First-principles data

Compound & Space group & experiment & Functional & Volume [Å³ per atom] \\
\hline
HfTi$_5$Pd$_6$ & No. 65 & - & r2SCAN & 15.8 \\
ZrVSi & No. 129 & volume = 16.41 Å³/atom (diffraction) & r2SCAN & 16.3 \\